When I2Pb (R-3m) is measured, the band gap is 2.98 eV (film, 1 layer, scanning tunnelling spectroscopy). When an ultrathin sheet of 6H-I₂Pb (1-layer) is calculated with DFT-LDA, the theoretical Eg^dir is 2.803 eV.
We ran Stillinger-Weber (force field) on Cd₂SeTe₃Zn₂ (#160) and found that its average volume per atom is 29.5 Å³ per atom.
Measurements on GeO2 (amorphous) find a formation enthalpy of -128.4 kcal/mol (298 K). When GeO₂ (#1) is calculated with GGA-PBEsol, the formation enthalpy is -1.62 eV atom⁻¹.
We ran SevenNet-l3i5+D3(BJ) (machine-learned potential) on Br₈CdLi₆ (#225) and found that its bulk modulus B is 29 GPa.